Simulation summary

r2SCAN+D4 run on AgMgZnGaS4 in No. 82 finished: total (electronic + ionic) dielectric constant = 7.9
r2SCAN run on Ca4SeTe3 in No. 65 finished: total (electronic + ionic) dielectric constant = 12.0
r2SCAN run on Na4AuIBrCl in No. 10 finished: total (electronic + ionic) dielectric constant = 7.2
PBEsol run on alpha-cristobalite GeO2, +1.5% strain applied along the [100] axis finished: total (electronic + ionic) dielectric constant = 5.7 [measured: unstrained GeO2 (P42/mnm): static permittivity = 14.5 (single crystal, in the basal plane, infrared reflectance)]
r2SCAN run on BaSrSn2N4 in I-4, +1% uniaxial strain along [110], other dimensions held finished: total (electronic + ionic) dielectric constant = 16.7
r2SCAN run on Cs2Rb2OI2 in No. 139 finished: total (electronic + ionic) dielectric constant = 6.7
PBEsol run on In2AlP2As in No. 8 (remark: doubtful) finished: total (electronic + ionic) dielectric constant = 13.6
PBEsol run on Zn6Se2TeS3 in No. 1 finished: total (electronic + ionic) dielectric constant = 10.1
PBEsol run on KMg4PAs2 in No. 123 (remark: doubtful) finished: total (electronic + ionic) dielectric constant = 17.0
r2SCAN run on Na2MgHgF6 in No. 146, -1% strain applied along the [1-100] axis finished: total (electronic + ionic) dielectric constant = 6.3
PBEsol run on Ba2HFI2 in No. 115, +1.6% strain applied along the [110] axis finished: total (electronic + ionic) dielectric constant = 9.9
r2SCAN run on B2AsP in Cm finished: total (electronic + ionic) dielectric constant = 9.0
PBEsol run on RbCsAg4P2 in No. 119 (remark: doubtful) finished: total (electronic + ionic) dielectric constant = 13.7
r2SCAN run on La3CuSnSe7 in No. 173 finished: total (electronic + ionic) dielectric constant = 17.3
PBEsol run on Mg2ZrO4 in No. 12 finished: total (electronic + ionic) dielectric constant = 14.7
PBEsol run on BeTe in P42/mnm, +2% uniaxial strain along [110], other dimensions held finished: total (electronic + ionic) dielectric constant = 8.3